Computed values

[DFT-PBE] rhombohedral YSc₂Al₂N₅ (R3m), P = 3 GPa: directional harmonic mean hole mass ⟨1/m_h*⟩⁻¹ = 0.436 m₀
[r2SCAN+D3(BJ)] Ga4Al2P3As3 (P3m1), +0.5% uniaxial strain along [11-20]: directional harmonic mean hole mass ⟨1/m_h*⟩⁻¹ = 0.274 m₀
[SevenNet-l3i5 (machine-learned potential)] rhombohedral SrTi₂HfO₆ (R32): cell volume per atom = 12 Å³ per atom
[DFT-r2SCAN] Hf3TiNb2N6 (P-3m1), -0.75% biaxial strain in the (0001) plane: N(E) within ~0.4 eV of E_F = 0.353 states/eV per atom, E(ε) − E(0) = 2.000 meV per atom, average in-plane stress (tensile positive) = -3.852 GPa
[DFT (LDA)] cubic Ba₂ZrMoO₆ (Fm3̄m), -3.6% strain along the [111] axis, no transverse cell relaxation: magnetic moment per atom = 0.0 μB/atom
[DFT-PBE] alpha-Si3N4 (P31c), -2% biaxial strain in the (0001) plane: calculated E_gap = 5.2 eV [lab value: unstrained Si3N4 (P31c): optical gap = 5.6 eV (powder, diffuse reflectance edge)]
[DFT (LDA)] rhombohedral Zn₃GeO₄ (R3m): CBM effective mass = 0.16 m₀
[GLLB-SC] tetragonal GeTiO₄ (P4̄2₁m) (remark: doubtful: the differences between the cells may be largely numerical noise or rounding): directional harmonic mean hole mass ⟨1/m_h*⟩⁻¹ = 3.435 m₀